matlockite-type SrFCl (space group P4/nmm), +1.5% uniaxial strain parallel to [100] | r²SCAN | calculated smallest direct gap: 6.489 eV
monoclinic Ga5AlN6 (space group Cm), -1.2% uniaxial strain parallel to [010] | HSE06@PBE | calculated smallest direct gap: 3.291 eV
Sr2CaMoO6 (space group Fm-3m) | HSE | calculated smallest direct gap: 3.495 eV [experimental value: Sr2CaMoO6 (P21/c): band gap = 2.7 eV (powder, diffuse reflectance)]
orthorhombic HfZrSn2O8 (space group Pmmm) | HSEsol | calculated smallest direct gap: 3.271 eV